First-principles data

α-GeTe / GGA-PBE / Hill-averaged shear modulus G_H: 22.71 GPa / isotropic Young's modulus in the Voigt–Reuss–Hill (VRH) scheme: 54.96 GPa / elastic stiffness coefficient c11: 86.00 GPa / elastic stiffness coefficient c12: 17.93 GPa / elastic stiffness coefficient c13: 17.58 GPa; vs measured: shear modulus 23.4 GPa (ultrasonic pulse-echo time of flight), Young's modulus 50.9 GPa (resonant ultrasound spectroscopy at room temperature)
TlVCGe (No. 160) / GGA-PBEsol / enthalpy of formation: 0.95 eV/atom
MnNiPO5 (C2/c) / PBE+U / enthalpy of formation: -2.20 eV/atom
cubic perovskite LaAlO₃, +2% biaxial strain in the (001) plane, other dimensions held / HSE06@PBE / theoretical bandgap energy: 4.84 eV; vs measured: unstrained LaAlO3 (perovskite): band gap 5.6 eV (d-state bandgap)
Cd₃HgZn₂Te₆ (No. 156), at 4.5 GPa / SCAN / directionally averaged hole effective mass (harmonic mean): 0.173 m0
WRu (No. 187) / DFT-LDA / electronic DOS in a window of about ±0.2 eV centered on the Fermi energy: 0.776 states/eV per atom / mean Fermi velocity ⟨v_F⟩: 5.299 10⁵ m/s
GaLuO3 (C2/m) / SevenNet-0+D3(BJ) (machine-learned potential) / Hill-averaged shear modulus G_H: 53.55 GPa / isotropic Young's modulus in the Voigt–Reuss–Hill (VRH) scheme: 141.8 GPa / polycrystalline Poisson's ratio ν (Hill average): 0.324 / aggregate compressional wave velocity V_P: 5.224 km s⁻¹ / polycrystalline transverse sound velocity: 2.668 km s⁻¹ / Debye temperature Θ_D from the average sound velocity: 379.2 K
NbZrO₄ (No. 115) / MACE-MPA-0 (machine-learned potential) / cell volume per atom: 11.3 Å³ per atom
CuGe₂SnO₅ (No. 156) / SevenNet-0 (machine-learned potential) (remark: doubtful: it includes the strain energy of another functional's geometry) / enthalpy of formation: -0.99 eV/atom
Li2ZrMoO6 (R3) / HSE06 hybrid DFT / theoretical smallest direct gap: 4.591 eV
In2AlPAs2 (I-4m2) / GGA-PBE / lowest zone-centre optic mode frequency (negative when imaginary): 57.95 cm^-1
CdZn₂Ga₂O₆ (No. 160), on the lattice of CdZn2In2O6 / r2SCAN meta-GGA (remark: doubtful) / directionally averaged hole effective mass (harmonic mean): 1.050 m0
SnPbSi₆ (No. 160), -0.5% biaxial strain in the (0001) plane / GGA-PBE / cell volume per atom: 24.1 Å³ per atom
SbScSe2Te (R3m) / SevenNet-0+D3(BJ) (machine-learned potential) (remark: doubtful: it relaxed to a cell whose proportions differ from the given one's by over 8%) / Hill-averaged shear modulus G_H: 10.63 GPa / isotropic Young's modulus in the Voigt–Reuss–Hill (VRH) scheme: 29.33 GPa / elastic stiffness coefficient c11: 56.10 GPa / elastic stiffness coefficient c12: 26.06 GPa / elastic stiffness coefficient c13: 35.80 GPa / elastic stiffness coefficient c33: 63.63 GPa
Ta3W2Pt5 (P4/mmm), -1.5% biaxial strain in the (001) plane / EAM (force field) (remark: doubtful: it relaxed to a cell whose proportions differ from the given one's by over 8%) / cell volume per atom: 16.4 Å³ per atom
AlBPSb (No. 160), on the lattice of GaBPSb / PET-OMAD-S (machine-learned potential) / lowest zone-centre optic mode frequency (negative when imaginary): 95.34 cm^-1